Computed values

| Crystal | Symmetry | Method | Result | measured |
|---|---|---|---|---|
| rubidium palladium oxide (RbPd₂O₄) | #10 | DFT (r2SCAN) | average volume per atom 16.4 Å³/atom | - |
| BiHgO₂Cl | #62 | r2SCAN+rVV10 | ρ 7.71 g cm⁻³; energy above the convex hull of competing phases 57 meV/atom; cohesive energy per atom 3.08 eV atom⁻¹ | - |
| CsZn4BiAs2 | P4/mmm | r2SCAN+rVV10 | magnetization M 0.00 μB per atom | - |
| UAsTe | #129 | DFT (PBE) | average volume per atom 25.4 Å³/atom | volume = 25.36 Å³/atom (diffraction) |
| minrecordite (CaZn(CO₃)₂) | - | DFT (r2SCAN) | ρ 3.50 g cm⁻³; energy above the convex hull of competing phases 1 meV/atom; cohesive energy per atom 5.59 eV atom⁻¹ | density = 3.45 g/cm³ (minrecordite, given as specific gravity) |
| LiFeSi2O6 | P-4 | r2SCAN+U | ρ 1.59 g cm⁻³; energy above the convex hull of competing phases 95 meV/atom | - |
| sodium iron aluminum fluoride (NaFeAlF₇) | #74 | r2SCAN+U | average volume per atom 13.6 Å³/atom | - |
| stannite-type Cu₂CoGeS₄ | - | DFT (r2SCAN) | largest atomic magnetic moment 2.25 μB; saturation magnetic polarisation Js 0.00 T; E(lowest non-FM order) − E(FM) -28 meV per magnetic atom | - |
| cesium silver copper oxide (Cs₂AgCuO₂) | #38 | hybrid DFT (HSE06) | computed band-gap energy 2.23 eV | - |
| EuSO₄ | #63 | PBEsol with Hubbard-I f levels | computed Eg in the Hubbard-I limit (zero or 4f-level-limited) 3.7 eV | - |
| ZnGeN₂ | #112 | HISS | computed electronic band gap at the HISS level 3.51 eV; computed smallest vertical gap relative to the band gap Eg, both from HISS 0.00 eV | ZnGeN2 (Pna21): band gap = 3.2 eV (powder, diffuse reflectance at room temperature) |
| Lu2HgF8 | Cmcm | hybrid DFT (HSE06) | average volume per atom 16.8 Å³/atom | - |